Calculated properties

## AlP/GaP0.875Sb0.125 heterostructure, coherently strained to (110)-oriented GaP
HSE06 with spin–orbit coupling results
electron barrier from AlP into GaP0.875Sb0.125: 0.437 eV
hole barrier from AlP into GaP0.875Sb0.125: -1.06 eV
computed Eg(AlP): 2.19 eV
computed Eg(GaP0.875Sb0.125): 1.57 eV

## cubic GaAs(100) on a tetragonal Cu2ZnSnSe4(001) substrate, fit 2
r2SCAN+rVV10 results
interfacial work of separation: 1.48 J m⁻²
minimum distance across the interface d_min: 2.33 angstrom
interface dipole: 0.284 eV

## InAlAs2(110) contacted by Hf3Si2
r2SCAN results
specific interface energy γi: 0.849 J m⁻²

## amorphous Ta2O5 gate dielectric on 4H-SiC
r2SCAN results
remark: a learned potential made the glass
density of the dielectric: 6.86 g cm⁻³
gate dielectric optical permittivity ε_opt: 3.91

## D03 LaMg3(100)/cubic CaO(100)
r2SCAN+rVV10 with HSE06 band edges results
remark: this method failed a lab check: a barrier's change between two metals on one substrate
n-type SBH: 0.808 eV
p-type SBH: 4.50 eV

## cubic ZnS(110) on a K2NiF4-type Ba2ZrS4(001) substrate
r2SCAN+rVV10 results
interfacial work of separation: 0.462 J m⁻²
minimum distance across the interface d_min: 2.35 angstrom
interface dipole: 1.54 eV

## fluorite HfO2
HSE06 results
computed band gap Eg: 5.41 eV
experiment: HfO2 (phase not stated): band gap 6.0 eV

## YCu4Ga (space group Cmmm)
r2SCAN results
volume: 15.0 Å3/atom

## full-Heusler Co2FeAl(100) on an orthorhombic SrSnO3(010) substrate
r2SCAN+rVV10 results
minimum distance across the interface d_min: 1.91 angstrom
interface dipole: 0.150 eV

## chalcopyrite CuBS2
r2SCAN results
computed band gap Eg: 1.95 eV
experiment: band gap 3.61 eV (powder, UV-Vis diffuse reflectance)

## tetragonal ZnF2(110)/cubic Ge(110) junction, fit 2
r2SCAN+rVV10 with HSE06 band edges results
hole barrier from ZnF2 into Ge: -4.63 eV
electron barrier from Ge into ZnF2: 0.856 eV

## B1 MgO(100) on a cubic GeTe(100) substrate, fit 2
r2SCAN+rVV10 results
interfacial work of separation: 0.403 J m⁻²
minimum distance across the interface d_min: 3.19 angstrom
interface dipole: -0.193 eV

## hexagonal Ru(0001) on a WC-type ZrTe(10-11) substrate
r2SCAN+rVV10 results
minimum distance across the interface d_min: 2.52 angstrom
V_CPD: 1.85 eV

## Mo(110) on NaTaO3(120) (orthorhombic perovskite structure)
r2SCAN+rVV10 results
remark: this method failed a lab check: a work of adhesion's change between two substrates
interfacial work of separation: 1.63 J m⁻²
work of adhesion Wad (at most 2γ_metal): 1.63 J m⁻²
contact angle θ: 121 degrees

## cubic Ag2O(100) on a tetragonal PrOI(001) substrate
r2SCAN+rVV10 results
interfacial work of separation: 0.528 J m⁻²
minimum distance across the interface d_min: 2.79 angstrom
interface dipole: 0.806 eV

## cubic KBr(110)/hexagonal CdSe(10-10) junction, fit 2
r2SCAN+rVV10 with HSE06 band edges results
hole barrier from KBr into CdSe: -1.64 eV
electron barrier from CdSe into KBr: 2.42 eV

## Mo on ZnS(001)
r2SCAN with HSE06 band edges results
remark: this method failed a lab check: a barrier's change between two contacts on one III–V crystal; this method failed a lab check: a barrier's change between two nitrides or other such compounds on Si or Ge
n-type SBH: 1.14 eV
p-type SBH: 2.22 eV

## Cu2Mg9S10 (space group P-3m1), partner: Ag(001)
r2SCAN+rVV10 results
work of adhesion to Ag(001) (r2SCAN+rVV10): 1.66 J m⁻²

## Fm-3m LaMg3(110) on Pnma YF3(010)
r2SCAN+rVV10 with HSE06 band edges results
remark: this method failed a lab check: a barrier's change between two metals on one substrate
n-type SBH: 2.59 eV
p-type SBH: 7.72 eV

## monolayer MoSSe (Se side down) on a graphite electrode
r2SCAN+rVV10 with HSE06 band edges results
remark: this method failed a lab check: a barrier's change between two contacts, against spectra
n-type SBH: 0.890 eV
p-type SBH: 1.06 eV

## cubic CdS(110) on a tetragonal AlGaAs2(100) [zincblende (110)] substrate
r2SCAN+rVV10 results
interfacial work of separation: 1.71 J m⁻²
minimum distance across the interface d_min: 2.30 angstrom
interface dipole: -0.0906 eV

## In0.3125Ga0.6875As/AlP heterostructure, coherently strained to (001)-oriented GaAs
HSE06 with spin–orbit coupling results
electron barrier from In0.3125Ga0.6875As into AlP: -0.0169 eV
hole barrier from In0.3125Ga0.6875As into AlP: 1.02 eV
computed Eg(In0.3125Ga0.6875As): 0.878 eV
computed Eg(AlP): 1.89 eV

## B6P (space group R-3m)
r2SCAN+rVV10 results
mass per unit volume: 2.62 g cm⁻³
E_compound − E_competing phases: -185 meV per atom
cohesive energy (E_coh): 6.21 eV atom⁻¹
experiment: density 2.6 g/cm³ (crystal or theoretical maximum density)

## hexagonal PbI2(0001) [4H polytype]/rhombohedral Al2O3(0001) junction
r2SCAN+rVV10 with HSE06 band edges results
hole barrier from PbI2 into Al2O3: -0.140 eV
electron barrier from Al2O3 into PbI2: -6.14 eV

## MnTi3N4 (space group Pm-3m)
r2SCAN, for its lowest face results
specific surface energy: 1.26 J m⁻²
Φ: 3.05 eV

## Zn2InSbO6 (space group R3)
r2SCAN results
volume: 11.3 Å3/atom

## PbHg3CdZn4Sn3O16 (space group P1)
HSE06 results
electron Fermi-surface complexity factor calculated with the HSE06 hybrid functional: 1
minimum eigenvalue of the electron effective mass tensor at the HSE06 level: 0.20 m_e
HSE06 conduction-band effective mass in the heavy-mass direction: 0.22 m_e
minimum vertical separation between the two lowest conduction bands near the CBM (HSE06): 2.72 eV
assured electron complexity factor (HSE06): 1
assured electron density-of-states effective mass (HSE06): 0.20 m_e

## amorphous HfO2 gate dielectric on GaN
dielectric-dependent PBE0 results
remark: a learned potential made the glass
computed Eg,ins: 6.24 eV

## interface between Ir(001) and HfO2(110) (polar orthorhombic hafnia structure)
r2SCAN+rVV10 results
remark: this method failed a lab check: a work of adhesion's change between two substrates
interfacial work of separation: 2.20 J m⁻²
work of adhesion Wad (at most 2γ_metal): 2.20 J m⁻²
contact angle θ: 112 degrees

## tetragonal SrHCl(001) on a cubic ZnSe(100) substrate
r2SCAN+rVV10 results
interfacial work of separation: 0.487 J m⁻²
minimum distance across the interface d_min: 2.77 angstrom
interface dipole: -0.569 eV

## P63/mmc Ti(0001) on P-31m PbSb2O6(10-11)
r2SCAN+rVV10 with HSE06 band edges results
remark: this method failed a lab check: a barrier's change between two metals on one substrate
n-type SBH: 0.454 eV
p-type SBH: 2.76 eV

## ZrAl3 (space group P4/mmm)
r2SCAN results
volume: 17.3 Å3/atom
experiment: ZrAl3 (I4/mmm): volume 17.26 Å³/atom (diffraction)